1. Sr(NO3)2 in Pa-3: HSE06+D3 theoretical electronic band gap 5.98 eV
2. MgTe2O5 in Pbcn: HSE06+D3 theoretical electronic band gap 3.32 eV
3. CaMg2Bi2 in P-3m1, no. 164: r2SCANh theoretical electronic band gap 1.48 eV
4. wurtz-kesterite Li2ZnSnSe4: B3LYP theoretical electronic band gap 2.74 eV; vs lab value: band gap 2.0 eV (monoclinic)
5. Tl2SnS3 in C2/m, on the r2SCAN+rVV10 structure: r2SCANh theoretical electronic band gap 1.55 eV; vs lab value: band gap 1.44 eV (indirect)
6. cubic perovskite KMnF3: vdW-DF-cx theoretical electronic band gap 2.62 eV
7. Li4GeS4 in Pnma, no. 62, at the r2SCAN geometry: CAM-B3LYP theoretical electronic band gap 6.43 eV; vs lab value: band gap 4.13 eV (orthorhombic)
8. Sr4V2O4(Se2O5)(SeO3)4 in Fdd2, no. 43: HSE06 theoretical electronic band gap 4.24 eV; vs lab value: band gap 2.66 eV (powder, UV-vis diffuse reflectance)
9. rock-salt LiCl, at the r2SCAN geometry: DD-r2SCANH theoretical electronic band gap 9.78 eV; vs lab value: band gap 9.4 eV (NaCl structure)
10. spinel ZnCo2O4, at the r2SCAN+U geometry: HISS theoretical electronic band gap 5.06 eV; vs lab value: ZnCo2O4 (Fd-3m): optical gap 2.26 eV (film, optical transmission)
11. Al2SiO4(OH)2 in Pnma, no. 62: PBE0 theoretical electronic band gap 8.27 eV
12. K2Ce(PO4)2 in I41/amd, no. 141: r2SCAN0 theoretical electronic band gap 4.40 eV; vs lab value: K2Ce(PO4)2 (P21/c): band gap 2.46 eV (optical absorption)
13. CsGdHgSe3 in Cmcm, no. 63, structure relaxed with r2SCAN+rVV10: B3LYP theoretical electronic band gap 2.67 eV; vs lab value: band gap 2.54 eV (orthorhombic, single crystal, (010) face)
14. Li2MoO3(TeO3) in P21/c, no. 14: r2SCAN+rVV10 theoretical electronic band gap 3.32 eV
15. ordered In0.5Al0.5P in I-42d, no. 122: r2SCAN+D3 theoretical electronic band gap 1.97 eV; vs lab value: In0.5Al0.5P (alloy, F-43m): smallest direct gap 2.69 eV (film, 5 K)
16. zircon-type YbPO4: HSE06+D3 theoretical electronic band gap 4.73 eV
17. alpha-GeTe in R3m: rVV10 theoretical electronic band gap 0.63 eV; vs lab value: band gap 0.6 eV (distorted rock salt)
18. diamond cubic Si in Fd-3m, on the r2SCAN structure: HSE06 theoretical electronic band gap 1.14 eV; vs lab value: band gap 1.14 eV (diamond)
19. 3R-AgGaO2: HSEsol theoretical electronic band gap 2.08 eV; vs lab value: band gap 2.5 eV (3-layer polytype, powder, diffuse reflectance)
20. hexagonal LaBr3 in P63/m: HSE06+D3 theoretical electronic band gap 4.64 eV; vs lab value: optical gap 5.4 eV (10 K, synchrotron luminescence excitation spectra)
21. YCd4O(BO3)3 in Cm: HSEsol theoretical electronic band gap 3.75 eV
22. AgIO3 in Pca21, on the r2SCAN+rVV10 structure: r2SCAN0 theoretical electronic band gap 4.86 eV; vs lab value: band gap 3.4 eV (approximate value)
23. CsYZnSe3 in Cmcm: PBEsol theoretical electronic band gap 2.06 eV; vs lab value: band gap 2.41 eV ((010) face, optical)
24. RbAuCl4 in C2/c, on the r2SCAN+rVV10 structure: HSE06 theoretical electronic band gap 3.17 eV; vs lab value: optical gap 2.37 eV (layered ABX4 type, monoclinic, powder absorption spectroscopy)
25. Na2SrGeS4 in R3c, on the r2SCAN structure: HISS theoretical electronic band gap 4.37 eV; vs lab value: band gap 3.8 eV (powder, optical absorption edge)
26. Fe2B2O5 in P-1, no. 2: vdW-DF3-opt2 theoretical electronic band gap 0.19 eV; vs lab value: band gap 3.6 eV (absorption edge from diffuse reflectance)
27. LiCaAlF6 (LiCAF): HSE06+D3 theoretical electronic band gap 10.30 eV; vs lab value: optical gap 10.7 eV (optical absorption edge)
28. SbF3 in Ama2, no. 40: RPBE theoretical electronic band gap 4.79 eV; vs lab value: optical gap 4.3 eV (UV-vis-NIR absorption edge)
29. CaTiSiO5 in C2/c, no. 15: PBE0 theoretical electronic band gap 5.50 eV
30. CuFeSe2 in P-42m: HSEsol theoretical electronic band gap 1.53 eV
31. olivine-type LiNiPO4: HSE06 theoretical electronic band gap 5.51 eV; vs lab value: optical gap 5.1 eV (powder, main absorption edge in diffuse reflectance)
32. dolomite CaMg(CO3)2 in R-3: HSE06+D3 theoretical electronic band gap 7.28 eV